Computed values

When CaPd2PGe (I4mm, tetragonal) is calculated with HSE06, the calculated bandgap energy is 0.00 eV. We ran HSE06 on Pb2CdS2Se (Cm, monoclinic) (under biaxial strain of +2% in the (001) plane) and found that its calculated bandgap energy is 1.43 eV. When RbO3Cl (R3m, rhombohedral) is calculated with RS-DDH, the calculated bandgap energy is 9.07 eV. When Ba3P2O2Se6 (P-3m1, trigonal) (at the lattice parameters of Ba3P2O2S6) is calculated with r²SCAN+rVV10, the calculated bandgap energy is 1.03 eV. When HfPtSn2S8 (C2/m, monoclinic) is calculated with r2SCAN, the calculated bandgap energy is 0.91 eV. We ran HSE06 on In2Al5P3Bi4 (R3m, rhombohedral) and found that its calculated bandgap energy is 0.00 eV. When CsBe4P3 (P4/mmm) is calculated with HSE06, the calculated bandgap energy is 1.44 eV. When alpha-SnS (Pnma) (-1.5% biaxial strain in the (001) plane) is calculated with QSGW, the calculated bandgap energy is 1.36 eV. As measured, unstrained SnS (orthorhombic, Pnma) has a band gap of 1.07 eV (ceramic).